Simulation summary

[rev-vdW-DF2] PbS (Cmcm): density = 7.648 g/cm³, mean distance to the nearest neighbour = 2.712 Å, lattice constant a = 4.136 Å, lattice constant b = 11.72 Å, lattice constant c = 4.288 Å, mean distance from the Pb site to its 5 nearest neighbours = 2.929 Å; vs measured: PbS (cubic, Fm-3m): density = 7500 kg/m³, or 7.5 g/cm³ (299 K)
[GGA-PBEsol] In3AlP4 (P3m1): density = 4.279 g/cm³, mean distance to the nearest neighbour = 2.471 Å, lattice constant a = 4.071 Å, lattice constant c = 13.39 Å, mean distance from the P site to its first shell of neighbours = 2.496 Å
[PBE+D3(BJ)] VSeClBr (#44): density = 4.362 g/cm³, mean distance to the nearest neighbour = 2.426 Å, lattice constant a = 3.519 Å, lattice constant b = 4.778 Å, lattice constant c = 11.11 Å, mean distance from the Se site to its 2 nearest neighbours = 2.389 Å
[GGA-PBEsol] ordered Ta0.5Nb0.5 (#65): density = 12.92 g/cm³, mean distance to the nearest neighbour = 2.836 Å, lattice constant a = 3.274 Å, lattice constant b = 4.632 Å, lattice constant c = 4.641 Å, mean distance from the Nb site to its 8 nearest neighbours = 2.838 Å
[GGA-PBEsol] ScAlAs2 (#141): density = 4.787 g/cm³, mean distance to the nearest neighbour = 2.592 Å, lattice constant a = 5.401 Å, lattice constant c = 10.55 Å, shortest distance from Al to another atom = 2.555 Å
[GGA-PBE] zinc-blende mercury selenide: density = 7.551 g/cm³, mean distance to the nearest neighbour = 2.713 Å, lattice constant a = 6.265 Å, mean distance from the Hg site to its 4 nearest neighbours = 2.713 Å; vs measured: density = 8.239 g/cm³ (tiemannite, X-ray), a = 6.074 Å (zinc blende)
[GGA-PBEsol] copper indium oxide (CuInO2) (#36), at 2.5 gigapascals: density = 6.830 g/cm³, mean distance to the nearest neighbour = 2.016 Å, mean distance from the In site to its 4 nearest neighbours = 2.112 Å
[LDA] CsNa2 (#194): density = 2.050 g/cm³, mean distance to the nearest neighbour = 3.867 Å, lattice constant a = 7.279 Å, lattice constant c = 12.63 Å, mean distance from the Na site to its 6 nearest neighbours = 3.713 Å
[GGA-PBE] L12 Pd3Pt (#221): density = 13.94 g/cm³, mean distance to the nearest neighbour = 2.788 Å, lattice constant a = 3.942 Å, mean distance from the Pt site to its 12 nearest neighbours = 2.788 Å
[r²SCAN] CdBe4Au3 (#146): density = 11.53 g/cm³, mean distance to the nearest neighbour = 2.452 Å, lattice constant a = 6.594 Å, lattice constant c = 8.482 Å, mean distance from the Cd site to its 13 nearest neighbours = 2.743 Å
[GGA-PBEsol] MoCoNiSi6 (#44): density = 5.163 g/cm³, mean distance to the nearest neighbour = 2.326 Å, lattice constant a = 3.619 Å, lattice constant b = 6.232 Å, lattice constant c = 10.90 Å, mean distance from the Mo site to its 8 nearest neighbours = 2.541 Å
[GGA-PBE] ordered AlP0.625As0.375 (#6): density = 2.833 g/cm³, mean distance to the nearest neighbour = 2.400 Å, lattice constant a = 6.832 Å, lattice constant b = 3.945 Å, lattice constant c = 12.95 Å, β of the conventional cell = 90.00 °
[GGA-PBE] WNbSi2 (#26): density = 9.226 g/cm³, mean distance to the nearest neighbour = 2.525 Å, lattice constant a = 4.131 Å, lattice constant b = 4.840 Å, lattice constant c = 5.993 Å, mean distance from the Nb site to its 7 nearest neighbours = 2.621 Å
[GGA-PBE] Sc3Al2GaN6 (R3): density = 3.718 g/cm³, mean distance to the nearest neighbour = 1.962 Å, lattice constant a = 5.813 Å, lattice constant c = 15.69 Å, mean distance from the Al site to its 4 nearest neighbours = 1.958 Å
[r²SCAN] Cu2ClF (P4/mmm): density = 5.434 g/cm³, lattice constant a = 3.525 Å, lattice constant c = 4.466 Å, mean distance from the Cu site to its 6 nearest neighbours = 2.406 Å
[GGA-PBE] Cs2TlInF6 (#225): density = 5.204 g/cm³, mean distance to the nearest neighbour = 2.434 Å, lattice constant a = 9.627 Å, mean distance from the In site to its 6 nearest neighbours = 2.117 Å
[GGA-PBE] La2PdO4 (#64): density = 6.954 g/cm³, mean distance to the nearest neighbour = 2.243 Å, lattice constant a = 5.441 Å, lattice constant b = 16.34 Å, lattice constant c = 4.816 Å, mean distance from the Pd site to its 4 nearest neighbours = 2.037 Å; vs measured: La2PdO4 (I4/mmm): density = 7.177 g/cm³ (powder, X-ray)
[rVV10] PbHgSe2 (#156): density = 6.651 g/cm³, mean distance to the nearest neighbour = 2.781 Å, lattice constant a = 4.438 Å, lattice constant c = 8.281 Å, mean distance from the Hg site to its 4 nearest neighbours = 2.726 Å
[r2SCAN+D3(BJ)] Sn2CS2 (#139): density = 5.792 g/cm³, mean distance to the nearest neighbour = 2.392 Å, lattice constant a = 4.775 Å, lattice constant c = 7.885 Å, mean distance from the Sn site to its 2 nearest neighbours = 2.387 Å
[GGA-PBE] Ag2PbSnS4 (C2/m): density = 6.488 g/cm³, mean distance to the nearest neighbour = 2.721 Å, lattice constant a = 12.78 Å, lattice constant b = 3.933 Å, lattice constant c = 6.946 Å, β of the conventional cell = 100.9 °
[GGA-PBEsol] Mg3SeTe2 (#156): density = 3.653 g/cm³, mean distance to the nearest neighbour = 2.676 Å, lattice constant a = 4.431 Å, lattice constant c = 10.88 Å, mean distance from the Mg site to its 4 nearest neighbours = 2.719 Å
[rVV10] GeBi2Se2Te2 (#160): density = 6.859 g/cm³, mean distance to the nearest neighbour = 2.982 Å, lattice constant a = 4.294 Å, lattice constant c = 41.10 Å, mean distance from the Bi site to its 6 nearest neighbours = 3.073 Å
[GGA-PBEsol] cesium hexaiodostannate (Cs2SnI6) (#225), -2% (001) biaxial strain: density = 5.019 g/cm³, mean distance to the nearest neighbour = 3.120 Å, shortest distance from Cs to its first shell of neighbours = 4.005 Å, longest distance from Cs to its first shell of neighbours = 4.093 Å, strain normal to the (001) plane = 2.314 %
[GGA-PBE] B2 AuTi: density = 11.60 g/cm³, mean distance to the nearest neighbour = 2.834 Å, lattice constant a = 3.273 Å, mean distance from the Ti site to its 8 nearest neighbours = 2.834 Å; vs measured: a = 3.254 Å (diffraction)
[GGA-PBE] cubic perovskite lead metastannate (remark: doubtful): density = 8.811 g/cm³, mean distance to the nearest neighbour = 2.236 Å, mean distance from the Sn site to its 6 nearest neighbours = 2.065 Å; vs measured: PbSnO3 (phase not stated): density = 8.1 g/cm³
[GGA-PBEsol] ordered Ga0.75Al0.25N (#6), Pm ordering, 33% unlike pairs: density = 5.446 g/cm³, mean distance to the nearest neighbour = 1.921 Å, lattice constant a = 5.477 Å, lattice constant b = 3.164 Å, lattice constant c = 10.28 Å, β of the conventional cell = 90.01 °
[GGA-PBEsol] hexagonal lanthanum oxysulfide: density = 5.915 g/cm³, mean distance to the nearest neighbour = 2.520 Å, lattice constant a = 4.016 Å, lattice constant c = 6.872 Å, mean distance from the La site to its 4 nearest neighbours = 2.402 Å; vs measured: density = 5.77 g/cm³, a = 4.052, c = 6.941 Å (Ce2O2S type)
[GGA-PBEsol] zinc-blende beryllium sulfide: density = 2.406 g/cm³, mean distance to the nearest neighbour = 2.096 Å, lattice constant a = 4.840 Å, mean distance from the Be site to its 4 nearest neighbours = 2.096 Å; vs measured: density = 2.36 g/cm³ (ZnS type), a = 4.87 Å (zinc blende (B3), powder, 300 K, energy-dispersive x-ray diffraction)
[GGA-PBE] La2RuAl8 (#123): density = 4.382 g/cm³, mean distance to the nearest neighbour = 2.864 Å, lattice constant a = 4.397 Å, lattice constant c = 11.65 Å, mean distance from the Ru site to its 8 nearest neighbours = 2.568 Å
[r²SCAN] Hf3As4 (#220): density = 10.45 g/cm³, mean distance to the nearest neighbour = 2.747 Å, lattice constant a = 8.097 Å, mean distance from the As site to its 9 nearest neighbours = 2.891 Å
[GGA-PBE] chromium(II,III) fluoride (Cr2F5) (#15): density = 3.517 g/cm³, mean distance to the nearest neighbour = 1.937 Å, lattice constant a = 8.121 Å, lattice constant b = 7.516 Å, lattice constant c = 7.211 Å, β of the conventional cell = 121.4 °; vs measured: a = 7.773, b = 7.54, c = 7.44 Å (single crystal, 295 K, single-crystal diffraction, on the paper's own axes)
[LDA] HfWZn6 (P4/mmm): density = 11.11 g/cm³, mean distance to the nearest neighbour = 2.678 Å, lattice constant a = 3.822 Å, lattice constant c = 7.721 Å, mean distance from the Hf site to its 12 nearest neighbours = 2.743 Å